## orthorhombic AlB<sub>2</sub>P<sub>2</sub>As (space group #44)
GGA-PBEsol results
a: 3.413 Å
lattice constant b: 3.436 Å
length of lattice vector c: 15.25 Å
density: 3.445 g/cm3
⟨d<sub>NN</sub>⟩: 2.079 Å
shortest bond length from P to its first coordination sphere: 2.019 Å

## monoclinic Zn<sub>4</sub>SSe<sub>3</sub> (space group #6)
GGA-PBEsol results
a: 6.455 Å
lattice constant b: 3.931 Å
length of lattice vector c: 6.807 Å
density: 5.099 g/cm3
⟨d<sub>NN</sub>⟩: 2.382 Å
β (conventional cell): 90.02 deg

## β-quartz silica, under uniaxial strain of +3% in the [0001] direction
r²SCAN results
a: 4.999 Å
length of lattice vector c: 5.711 Å
density: 2.421 g/cm3
⟨d<sub>NN</sub>⟩: 1.612 Å
shortest bond length from Si to its first coordination sphere: 1.612 Å
distance from Si to its farthest first-shell neighbor: 1.612 Å
observed: unstrained SiO2 (high quartz (hexagonal), P6222): a = 5.01, c = 5.47 Å (high-temperature form); unstrained SiO2 (β-quartz, P6222): density = 2533 kg/m³ (high-temperature phase)

## tetragonal ZrOS (space group P4/nmm), +1% biaxial strain in the (001) plane
GGA-PBE results
a: 3.647 Å
length of lattice vector c: 6.344 Å
density: 5.482 g/cm3
⟨d<sub>NN</sub>⟩: 2.383 Å
shortest bond length from O to its first coordination sphere: 2.208 Å
distance from O to its farthest first-shell neighbor: 2.208 Å
observed: unstrained ZrOS (cubic, P213): density = 4.87 g/cm³

## rhombohedral HfTiNO (space group #160)
GGA-PBEsol results
a: 3.105 Å
length of lattice vector c: 15.13 Å
density: 10.11 g/cm3
⟨d<sub>NN</sub>⟩: 2.146 Å

## InGaTe2 (space group P-6m2), +1.6% biaxial strain in the (0001) plane
PBE+D3(BJ) results
a: 4.249 Å
length of lattice vector c: 16.95 Å
density: 5.509 g/cm3
⟨d<sub>NN</sub>⟩: 2.701 Å
shortest bond length from Te to its first coordination sphere: 2.729 Å
distance from Te to its farthest first-shell neighbor: 2.840 Å

## hexagonal dinickel germanide (space group #194), at p = 10 GPa
r²SCAN results
a: 3.928 Å
length of lattice vector c: 4.940 Å
density: 9.562 g/cm3
⟨d<sub>NN</sub>⟩: 2.335 Å
observed: Ni2Ge (NiAs type, P63/mmc) at ambient pressure: a = 3.95, c = 5.04 Å

## cubic barium metaplumbate
GGA-PBEsol results
a: 4.294 Å
density: 8.232 g/cm3
⟨d<sub>NN</sub>⟩: 2.325 Å
observed: a = 4.273 Å (cubic perovskite), density = 8.3 g/cm³ (perovskite)

## rhombohedral NiAl<sub>6</sub> (space group #166)
GGA-PBEsol results
a: 2.815 Å
length of lattice vector c: 46.04 Å
density: 3.478 g/cm3
⟨d<sub>NN</sub>⟩: 2.659 Å
shortest bond length from Al to its first coordination sphere: 2.450 Å
distance from Al to its farthest first-shell neighbor: 2.874 Å

## monoclinic Mg<sub>2</sub>CoVO<sub>6</sub> (space group #11)
PBE+U results
a: 4.967 Å
lattice constant b: 7.274 Å
length of lattice vector c: 5.186 Å
β (conventional cell): 90.60 deg

## orthorhombic Cd<sub>3</sub>SbAs (space group #67), at p = 4.5 GPa
GGA-PBEsol results
a: 7.497 Å
lattice constant b: 10.16 Å
length of lattice vector c: 6.449 Å
density: 7.220 g/cm3
⟨d<sub>NN</sub>⟩: 2.686 Å
shortest bond length from Cd to its first coordination sphere: 2.624 Å

## orthorhombic Cs<sub>2</sub>Au<sub>2</sub>Br<sub>3</sub>Cl<sub>3</sub> (space group #42), biaxially strained by -2.4% in the (100) plane
GGA-PBE results
a: 11.22 Å
lattice constant b: 11.41 Å
length of lattice vector c: 10.63 Å
density: 4.909 g/cm3
⟨d<sub>NN</sub>⟩: 2.721 Å

## InGaSe2 (space group I222), -1% biaxial strain in the (001) plane
GGA-PBE results
a: 6.552 Å
lattice constant b: 7.914 Å
length of lattice vector c: 8.149 Å
density: 5.383 g/cm3
⟨d<sub>NN</sub>⟩: 2.688 Å
shortest bond length from In to its first coordination sphere: 2.635 Å

## tetragonal CrTiN<sub>2</sub> (space group #123), under uniaxial strain of +3.6% in the [001] direction
GGA-PBEsol results
a: 2.924 Å
length of lattice vector c: 4.281 Å
density: 5.800 g/cm3
⟨d<sub>NN</sub>⟩: 2.068 Å
shortest bond length from Ti to its first coordination sphere: 2.068 Å
distance from Ti to its farthest first-shell neighbor: 2.140 Å

## cubic potassium hexabromostannate (space group #225)
GGA-PBE results
a: 10.85 Å
density: 3.514 g/cm3
⟨d<sub>NN</sub>⟩: 2.910 Å
shortest bond length from Sn to its first coordination sphere: 2.645 Å
distance from Sn to its farthest first-shell neighbor: 2.645 Å
observed: a = 10.5 Å (J1_1 (K2PtCl6 type), diffraction); K2SnBr6 (phase not stated): density = 3.78 g/cm³

## CdSn<sub>3</sub>O<sub>4</sub>, two-dimensional structure
GGA-PBEsol results
a: 4.204 Å
lattice constant b: 7.215 Å
⟨d<sub>NN</sub>⟩: 2.169 Å
out-of-plane distance between the outermost atoms: 2.283 Å

## monoclinic PdPt<sub>2</sub>NiSi<sub>4</sub> (space group #6), at p = 2 GPa
r²SCAN results
a: 5.439 Å
lattice constant b: 3.501 Å
length of lattice vector c: 5.924 Å
density: 9.828 g/cm3
⟨d<sub>NN</sub>⟩: 2.368 Å
shortest bond length from Pt to its first coordination sphere: 2.399 Å

## Mg7MnAs4 (space group P-42m), at 3 GPa
GGA-PBE results
a: 6.208 Å
length of lattice vector c: 6.692 Å
density: 3.379 g/cm3
⟨d<sub>NN</sub>⟩: 2.584 Å
shortest bond length from Mn to its first coordination sphere: 2.451 Å
distance from Mn to its farthest first-shell neighbor: 2.451 Å

## tetragonal Mn<sub>2</sub>GaAl<sub>2</sub>Ge (space group #99)
GGA-PBE results
a: 3.873 Å
length of lattice vector c: 6.031 Å
density: 5.621 g/cm3
⟨d<sub>NN</sub>⟩: 2.565 Å
shortest bond length from Ga to its first coordination sphere: 2.567 Å
distance from Ga to its farthest first-shell neighbor: 2.739 Å

## tetragonal PbSrTi<sub>2</sub>O<sub>6</sub> (space group #123)
r²SCAN results
a: 3.926 Å
length of lattice vector c: 7.858 Å
density: 6.673 g/cm3
⟨d<sub>NN</sub>⟩: 2.121 Å

## kyanite (Al<sub>2</sub>SiO<sub>5</sub>) (space group #2), under uniaxial strain of +3% in the [001] direction
GGA-PBE results
a: 5.594 Å
lattice constant b: 7.181 Å
length of lattice vector c: 8.173 Å
density: 3.492 g/cm3
⟨d<sub>NN</sub>⟩: 1.740 Å
shortest bond length from O to its first coordination sphere: 1.640 Å
observed: Al2SiO5 (P-1): a = 7.12, b = 7.848, c = 5.574 Å (single crystal, single-crystal X-ray diffraction, on the paper's own axes); unstrained Al2SiO5 (kyanite, P-1): density = 3.68 g/cm³ (single crystal)

## trigonal SnGeSi (space group #156), under uniaxial strain of -2% in the [11-20] direction
r²SCAN results
a: 4.170 Å
length of lattice vector c: 10.27 Å
density: 4.773 g/cm3
⟨d<sub>NN</sub>⟩: 2.505 Å
shortest bond length from Ge to its first coordination sphere: 2.408 Å
distance from Ge to its farthest first-shell neighbor: 2.634 Å

## orthorhombic Ru<sub>4</sub>IrCu<sub>3</sub>Al<sub>6</sub> (space group #38), biaxially strained by +1% in the (001) plane
r²SCAN results
a: 3.045 Å
lattice constant b: 4.165 Å
length of lattice vector c: 29.34 Å
density: 8.469 g/cm3
⟨d<sub>NN</sub>⟩: 2.531 Å
shortest bond length from Al to its first coordination sphere: 2.441 Å

## orthorhombic TaNbO<sub>5</sub> (space group #25), biaxially strained by -1% in the (001) plane
GGA-PBE results
a: 3.811 Å
lattice constant b: 7.318 Å
length of lattice vector c: 6.291 Å
density: 6.698 g/cm3
⟨d<sub>NN</sub>⟩: 1.923 Å
shortest bond length from O to its first coordination sphere: 1.883 Å

## GeBi<sub>2</sub>Te<sub>4</sub>, two-dimensional structure
GGA-PBEsol results
a: 4.292 Å
⟨d<sub>NN</sub>⟩: 3.005 Å
out-of-plane distance between the outermost atoms: 10.93 Å
shortest bond length from Ge to its first coordination sphere: 2.971 Å
distance from Ge to its farthest first-shell neighbor: 2.971 Å

## tetragonal Na<sub>2</sub>HgI<sub>4</sub> (space group #82), biaxially strained by +2% in the (001) plane
r²SCAN results
a: 6.935 Å
length of lattice vector c: 12.80 Å
density: 4.069 g/cm3
⟨d<sub>NN</sub>⟩: 2.911 Å
shortest bond length from Na to its first coordination sphere: 3.065 Å
distance from Na to its farthest first-shell neighbor: 3.104 Å

## tetragonal SrAl<sub>2</sub>ZrO<sub>6</sub> (space group #121)
GGA-PBEsol results
a: 5.192 Å
length of lattice vector c: 7.498 Å
density: 5.402 g/cm3
⟨d<sub>NN</sub>⟩: 1.978 Å
shortest bond length from Al to its first coordination sphere: 1.874 Å
distance from Al to its farthest first-shell neighbor: 1.914 Å

## triclinic CuMnO<sub>2</sub> (space group #2), under uniaxial strain of +1.5% in the [001] direction
GGA-PBE results
a: 2.878 Å
lattice constant b: 3.170 Å
length of lattice vector c: 6.017 Å
density: 5.271 g/cm3
⟨d<sub>NN</sub>⟩: 1.875 Å
shortest bond length from Cu to its first coordination sphere: 1.857 Å
observed: CuMnO2 (P-1): a = 2.88 Å (2 K, neutron powder diffraction, on the paper's own axes); unstrained CuMnO2 (crednerite, C2/m): density = 5.3 g/cm³

## trigonal SnSi<sub>4</sub>C<sub>5</sub> (space group #156), biaxially strained by -0.75% in the (0001) plane
GGA-PBEsol results
a: 3.152 Å
length of lattice vector c: 13.08 Å
density: 4.295 g/cm3
⟨d<sub>NN</sub>⟩: 1.898 Å
shortest bond length from Si to its first coordination sphere: 1.841 Å
distance from Si to its farthest first-shell neighbor: 1.922 Å

## cubic MgZnAl<sub>4</sub>O<sub>8</sub> (space group #216)
GGA-PBEsol results
a: 8.102 Å
density: 4.067 g/cm3
⟨d<sub>NN</sub>⟩: 1.923 Å
shortest bond length from O to its first coordination sphere: 1.915 Å
distance from O to its farthest first-shell neighbor: 1.951 Å

## monoclinic Al<sub>2</sub>B<sub>4</sub>N<sub>5</sub>P (space group #8), biaxially strained by +1.6% in the (001) plane
rev-vdW-DF2 results
a: 14.42 Å
lattice constant b: 2.865 Å
length of lattice vector c: 9.145 Å
density: 2.359 g/cm3
⟨d<sub>NN</sub>⟩: 1.581 Å
shortest bond length from P to its first coordination sphere: 1.847 Å

## CdSnGe2O7 (space group C2), -0.8% biaxial strain in the (001) plane
r²SCAN results
a: 6.857 Å
lattice constant b: 8.600 Å
length of lattice vector c: 4.902 Å
density: 5.732 g/cm3
⟨d<sub>NN</sub>⟩: 1.815 Å
shortest bond length from Sn to its first coordination sphere: 2.039 Å